Within SOGGA11, Hg2Zn2S3Se (space group No. 8) is found to have a calculated band gap of 1.1 eV.
Within HSE06, V4InC2Sb(11-20) surface (space group No. 187) (4.6 Å thick film) is found to have a calculated band gap of 0.0 eV.
Within PBEsol0, Tl3Al3Se4Te2 (space group No. 8) is found to have a calculated band gap of 1.0 eV.
Within HSE03, Ti5MnRh4 (space group No. 123) is found to have a calculated band gap of 0.0 eV.
Within HSE06, Pb4SnSe4Te(11-20) surface (space group No. 166) (8.7 Å thick film) is found to have a calculated band gap of 1.4 eV. Experimentally, bulk Pb4SnSe4Te (alloy, Fm-3m) has a band gap of 0.14 eV (300 K, handbook value).
Sr2Ag4TeS3 (space group No. 38) was studied in BEEF-vdW, where its calculated band gap equals 0.6 eV.
PtTaNbTe6 (space group Cm) was studied in rVV10, where its calculated band gap equals 0.0 eV.
ZnVO3(100) surface (space group No. 62) (10.2 Å thick film) was studied in r2SCAN (remark: doubtful: the gap is so narrow that the bands may be crossed or inverted), where its calculated band gap equals 0.0 eV.